SeTi2 (P63/mmc) (-1.2% biaxial strain in the (0001) plane) was studied in DFT-HSE06, where its density of states N(E) averaged over approximately E_F ± 0.2 eV equals 0.407 states/eV per atom, its energy difference ΔE with respect to the unstrained lattice equals 3.211 meV per atom and its average in-plane stress (tensile positive) equals -2.668 GPa.

B2 AlNi (+4.5% shear strain between [110] and [001]) was studied in DFT-r2SCAN (remark: without LO-TO splitting), where its ω_max(Γ) equals 341 cm⁻¹.

As2Na2Th (P-3m1) was studied in PET-OMat-S (machine-learned potential), where its polycrystalline shear modulus in the Voigt-Reuss-Hill approximation equals 26.75 GPa, its E_VRH equals 66.15 GPa, its elastic constant C11 equals 92.98 GPa, its elastic constant C12 equals 27.08 GPa, its elastic constant C13 equals 25.65 GPa and its elastic constant C33 equals 50.32 GPa.

Within DFT-PBEsol, Mg2STe (I-42d) is found to have an elastic constant C33 of 56.13 GPa, an elastic constant C44 of 22.02 GPa, a Voigt-Reuss-Hill Poisson ratio ν_VRH of 0.358, an isotropic aggregate V_P of 4.556 km s⁻¹, a S-wave velocity of the polycrystalline material of 2.140 km s⁻¹ and a Debye temperature Θ_D from the average sound velocity of 237.9 K.

Within DFT-PBEsol, MnPt8 (I4/mmm) (+6.75% shear strain between [100] and [001]) is found to have a min. optical phonon freq. at Γ (imag. as negative) of 92.31 cm⁻¹.

Ba4SSe3 (P4/mmm) was studied in GLLB-SC (remark: doubtful), where its m_e* equals 0.44 mₑ.

Within MACE-MPA-0 (machine-learned potential), Al6Rh4TaTi (I4/mmm) is found to have an atomic volume of 14.5 Å³/atom.

Within MACE-MPA-0 (machine-learned potential), Cu3NaO2 (P2) is found to have a polycrystalline shear modulus in the Voigt-Reuss-Hill approximation of 5.66 GPa, an E_VRH of 16.49 GPa, a Voigt-Reuss-Hill Poisson ratio ν_VRH of 0.456, an isotropic aggregate V_P of 3.891 km s⁻¹, a S-wave velocity of the polycrystalline material of 1.108 km s⁻¹ and a Debye temperature Θ_D from the average sound velocity of 153.4 K.

Within DFT-r2SCAN, N6TaTi5 (P-3m1) is found to have a density of states N(E) averaged over approximately E_F ± 0.4 eV of 0.424 states/eV per atom.

Within DFT-HSE06, Al3AsGaSb3 (Pmm2) (+1.5% biaxial strain in the (100) plane) is found to have a maximum distance from As to its first-shell neighbors of 2.548 Å and a perpendicular strain ε_⊥ along the (100) normal of -0.810 %.

Within WC, BrClPb (P4/nmm) is found to have a theoretical lowest direct bandgap of 2.804 eV.

Mn4Al3Si (P4/mmm) was studied in DFT-PBEsol, where its formation energy from the elements equals -0.29 eV per atom.

Within DFT-HSE06, Sc3Ti3W2Zn4 (I4/mmm) is found to have a theoretical VBM–CBM gap of 0.00 eV.

Within PET-OMat-S (machine-learned potential), CdGe2Sb4Zn (I-4) is found to have a formation energy from the elements of 0.02 eV per atom.

Within DD-RSH-CAM, BaCa3Se4 (P4/mmm) (at 2 GPa) is found to have a theoretical lowest direct bandgap of 3.368 eV.

Within DFT-r2SCAN, BrCl (Cmcm) (+1% biaxial strain in the (100) plane, other dimensions held) is found to have a theoretical lowest direct bandgap of 2.215 eV.

CaF6NaY (P3) was studied in DFT-r2SCAN, where its atomic volume equals 12.1 Å³/atom.

YOF (F-43m) (on the lattice of LaOF) was studied in PET-OMat-S (machine-learned potential) (remark: without LO-TO splitting), where its ω_max(Γ) equals 304 cm⁻¹.

Within DFT-PBEsol, Hf2Nb5S12V (P1) (remark: doubtful) is found to have an orientationally averaged effective hole mass (harmonic average) of 2.068 mₑ.

Ir4NbPt (F-43m) was studied in PET-OMat-S (machine-learned potential), where its atomic volume equals 16.1 Å³/atom.

F5InTi (Imm2) was studied in DFT-PBEsol, where its formation energy from the elements equals -2.90 eV per atom.

Within DD-RSH-CAM, Al3GaN4 (Amm2) (+1% uniaxial strain along [100]) is found to have a theoretical VBM–CBM gap of 5.30 eV. When Al0.75Ga0.25N (alloy, wurtzite, P63mc) is measured, the band gap is 5.25 eV (film, 300 K, deep-UV photoluminescence).

Within vdW-DF3-opt2, Au2BrCs3 (Immm) (remark: without LO-TO splitting) is found to have an ω_max(Γ) of 83 cm⁻¹.

Within DFT-PBEsol, AsB4P3 (P-43m) is found to have a refractive index difference n_e − n_o of 0.000.

Within DFT-PBEsol, As4BGa2In (Pmm2) is found to have an atomic volume of 21.4 Å³/atom.

Within PET-OMat-S (machine-learned potential), Nb2Ta3 (I4/mmm) is found to have an elastic constant C44 of 13.52 GPa, a Voigt-Reuss-Hill Poisson ratio ν_VRH of 0.444, an isotropic aggregate V_P of 3.951 km s⁻¹, a S-wave velocity of the polycrystalline material of 1.253 km s⁻¹ and a Debye temperature Θ_D from the average sound velocity of 161.2 K.

Within PBE0, AgAuCl6 (P312) (+3.38% shear strain between [0001] and [1-100]) is found to have a theoretical VBM–CBM gap of 1.48 eV.

Within DFT-PBEsol, Li2O4RbV (I-42m) (remark: without LO-TO splitting) is found to have an ω_max(Γ) of 816 cm⁻¹.

Within DFT-r2SCAN, Al5GaN6 (P31m) is found to have an elastic constant C13 of 102.8 GPa, an elastic constant C33 of 399.3 GPa, an elastic constant C44 of 117.7 GPa, a Voigt-Reuss-Hill Poisson ratio ν_VRH of 0.243, a Vickers hardness (empirical model) of 19.65 GPa and an isotropic aggregate V_P of 10.07 km s⁻¹.

La2PtS (R-3m) (on the lattice of La2PtSe) was studied in DFT-PBEsol (remark: without LO-TO splitting), where its ω_max(Γ) equals 191 cm⁻¹.

L12 Cu3Pt was studied in HSEsol, where its theoretical VBM–CBM gap equals 0.00 eV. As measured, it has a band gap of 0 eV (ordered L1_2, metallic, no gap).

Ni3PtSr2 (R-3m) (on the lattice of Sr2PtPd3) was studied in SCAN+rVV10, where its theoretical VBM–CBM gap equals 0.00 eV.